DFT results

Compound & Space group & Case & Theory & Result & experiment \\
\hline
NiMnO₃ & No. 63 & - & r2SCAN+rVV10 & mean atomic volume 9 Å3/atom & - \\
K₂CuNbS₄ & No. 70 & - & a Pourbaix diagram (r2SCAN+rVV10, with tabulated energies of ions and oxides) & maximum fraction of atoms other than O and H dissolved or released as gas at pH 7 between −0.7 and 0.7 V 75 %; volume of oxygen-bearing solid products relative to the original volume at the maximum Pourbaix decomposition energy (pH 7, −0.7 to 0.7 V) 0.3; largest thermodynamic driving force for aqueous decomposition at pH 7 over the −0.7 to 0.7 V potential window 2.20 eV/atom & - \\
TlSbSe₂ & No. 11 & - & HSE06 & calculated E_g^dir 1.01 eV; calculated E_g (with SOC) 0.87 eV & TlSbSe2 (monoclinic, P21): band gap = 0.82 eV (single crystal) \\
rock-salt BaSe & Fm-3m & - & an optimally tuned hybrid with spin-orbit coupling & calculated VBM–CBM gap 3.5 eV & band gap = 3.42 eV (NaCl type, single crystal, 2 K, indirect, X conduction band to Γ valence band) \\
Ca₆Sn₃S₁₀ & No. 119 & - & r2SCAN & mean atomic volume 24 Å3/atom & - \\
K4GeSe4 & P-43m & - & HSEsol & formation enthalpy -1.0 eV/atom & - \\
Mn₂CrSi & No. 225 & - & PBE & total magnetic moment per atom 0.0 μ_B/atom & - \\
K₃PaSe₄ & No. 63 & - & r2SCAN+rVV10 & mean atomic volume 32 Å3/atom & - \\
ZrRhAs & No. 216 & - & r2SCAN & formation enthalpy -1.2 eV/atom & - \\
ScMoO3 & R3c & - & r2SCAN+U & energy of the lowest non-ferromagnetic order relative to the ferromagnetic state -38 meV per magnetic atom & - \\
ZrBrCl & No. 62 & NM calculation & r2SCAN+rVV10 & formation enthalpy -1.7 eV/atom & - \\
Li₃Mn₄O₇ & No. 146 & - & r2SCAN & mass density 4.62 g/cm³; energy relative to competing phases 35 meV per atom; cohesive energy (E_coh) 4.80 eV/atom & - \\